{"formula": "GeGa2Te4", "case": "two-dimensional structure", "xc": "GGA-PBEsol", "remark": "doubtful", "density of states within about 0.2 eV of the Fermi level [states/eV per atom]": 0.225}
{"formula": "WTiO4", "sg": "Cmmm", "case": "-1.5% biaxial strain in the (100) plane", "xc": "GGA-PBE", "density of states within about 0.2 eV of the Fermi level [states/eV per atom]": 0.607, "energy relative to the unstrained cell [meV/atom]": 9.222, "mean in-plane stress, positive in tension [GPa]": -8.783}
{"formula": "trigonal ordered WS1.5Se0.5", "sg": "P3m1", "xc": "optB88-vdW", "remark": "doubtful", "density of states within about 0.2 eV of the Fermi level [states/eV per atom]": 0.346}
{"formula": "triclinic AlCu", "sg": "P-1", "case": "uniaxial [001] strain of +1%", "xc": "r2SCAN+D4", "density of states within about 0.2 eV of the Fermi level [states/eV per atom]": 0.204}
{"formula": "hexagonal carborundum (SiC)", "sg": "P-6m2", "xc": "GGA-PBEsol", "density of states within about 0.2 eV of the Fermi level [states/eV per atom]": 0.291, "mean Fermi velocity [10⁵ m/s]": 10.75, "energy relative to the P63mc structure [meV/atom]": 1233}
{"formula": "L12 AuCu3", "sg": "Pm-3m", "case": "at 12 GPa", "xc": "GGA-PBEsol", "density of states within about 0.2 eV of the Fermi level [states/eV per atom]": 0.235, "Drude plasma energy (mean over directions) [eV]": 7.276, "resistivity times mean free path, ρλ (mean over directions) [10⁻¹⁶ Ω m²]": 9.628}
{"formula": "InGaNAs", "sg": "P3m1", "xc": "PBE+D3", "density of states within about 0.2 eV of the Fermi level [states/eV per atom]": 0.112, "shear modulus (Hill average) [GPa]": 31.09, "Young's modulus (Hill average) [GPa]": 83.02, "elastic constant C11 [GPa]": 128.0, "elastic constant C12 [GPa]": 74.08, "elastic constant C13 [GPa]": 44.25}
{"formula": "MnVAsSb", "sg": "P3m1", "case": "at 4 GPa", "xc": "GGA-PBEsol", "density of states within about 0.2 eV of the Fermi level [states/eV per atom]": 0.824, "mean Fermi velocity [10⁵ m/s]": 2.291, "spin polarisation near the Fermi level [%]": -15.15, "largest spin moment on one atom [μB]": 2.469}
{"formula": "AuCuGe2", "sg": "P-3m1", "case": "+2% biaxial strain in the (10-10) plane", "xc": "vdW-DF-cx", "density of states within about 0.2 eV of the Fermi level [states/eV per atom]": 0.366, "mean Fermi velocity [10⁵ m/s]": 9.814}
{"formula": "B2 ruthenium monoaluminide", "sg": "Pm-3m", "xc": "revPBE", "density of states within about 0.2 eV of the Fermi level [states/eV per atom]": 0.836, "mean Fermi velocity [10⁵ m/s]": 5.324}
{"formula": "rhombohedral TiNbCN", "sg": "R3m", "case": "shear strain of +2.25% between the [1-100] and [0001] directions", "xc": "LAK", "density of states within about 0.2 eV of the Fermi level [states/eV per atom]": 0.337}
{"formula": "hexagonal TaGaP", "sg": "P-62m", "xc": "GGA-PBE", "density of states within about 0.2 eV of the Fermi level [states/eV per atom]": 0.454}
{"formula": "orthorhombic LaMnSi2", "sg": "Cmcm", "case": "+3.6% (100) biaxial strain, out-of-plane dimension fixed", "xc": "LAK", "density of states within about 0.2 eV of the Fermi level [states/eV per atom]": 0.447, "spin polarisation near the Fermi level [%]": -23.66, "largest spin moment on one atom [μB]": 3.547, "experiment": "unstrained LaMnSi2 (Cmcm): ordered moment 2.07 μB (for Mn, 2 K, neutron powder diffraction)"}
{"formula": "HfZr2MoC2N2", "sg": "Cm", "case": "+1.5% biaxial strain in the (001) plane", "xc": "GGA-PBEsol", "density of states within about 0.2 eV of the Fermi level [states/eV per atom]": 0.525, "energy relative to the unstrained cell [meV/atom]": 5.986, "mean in-plane stress, positive in tension [GPa]": 5.383}
{"formula": "rhombohedral dizirconium carbide (Zr2C)", "sg": "R-3m", "case": "with the lattice vectors of Ti2C", "xc": "LDA", "density of states within about 0.2 eV of the Fermi level [states/eV per atom]": 0.379, "mean Fermi velocity [10⁵ m/s]": 4.362}
{"formula": "monoclinic TaSi3C2Ge2", "sg": "Cm", "xc": "GFN1-xTB (tight binding)", "remark": "doubtful: it relaxed to a cell whose proportions differ from the given one's by over 8%", "density of states within about 0.2 eV of the Fermi level [states/eV per atom]": 0.410, "shear modulus (Hill average) [GPa]": 48.88, "Young's modulus (Hill average) [GPa]": 127.5, "Poisson's ratio (Hill average)": 0.304, "longitudinal speed of sound in a polycrystal [km/s]": 5.349, "transverse speed of sound in a polycrystal [km/s]": 2.836}
{"formula": "antiperovskite Sc3AlC", "sg": "Pm-3m", "xc": "r²SCAN", "remark": "doubtful", "density of states within about 0.2 eV of the Fermi level [states/eV per atom]": 0.130}
{"formula": "monoclinic Ti4AlSi3", "sg": "Pm", "case": "biaxially strained by -2.4% in the (010) plane", "xc": "GGA-PBE", "density of states within about 0.2 eV of the Fermi level [states/eV per atom]": 0.527}
{"formula": "rhombohedral Ti4CN3", "sg": "R-3m", "case": "biaxially strained by +3% in the (0001) plane", "xc": "GGA-PBEsol", "density of states within about 0.2 eV of the Fermi level [states/eV per atom]": 0.385, "energy relative to the unstrained cell [meV/atom]": 29.52, "mean in-plane stress, positive in tension [GPa]": 16.11}
{"formula": "rhombohedral indium monoantimonide (InSb)", "sg": "R-3m", "xc": "GGA-PBEsol", "density of states within about 0.2 eV of the Fermi level [states/eV per atom]": 0.560, "mean Fermi velocity [10⁵ m/s]": 12.04}
{"formula": "Mo2GaC MAX phase", "sg": "P63/mmc", "xc": "r²SCAN", "density of states within about 0.2 eV of the Fermi level [states/eV per atom]": 0.518}
{"formula": "tetragonal PtGe3Se3Te", "sg": "P4/mmm", "case": "uniaxial [110] strain of -2%", "xc": "BLYP", "remark": "doubtful", "density of states within about 0.2 eV of the Fermi level [states/eV per atom]": 0.224}
{"formula": "HfVSi4", "sg": "Amm2", "case": "at 10 GPa", "xc": "GGA-PBEsol", "density of states within about 0.2 eV of the Fermi level [states/eV per atom]": 0.555}
{"formula": "monoclinic Ta2Se3", "sg": "P21/m", "xc": "GGA-PBEsol", "density of states within about 0.2 eV of the Fermi level [states/eV per atom]": 0.429}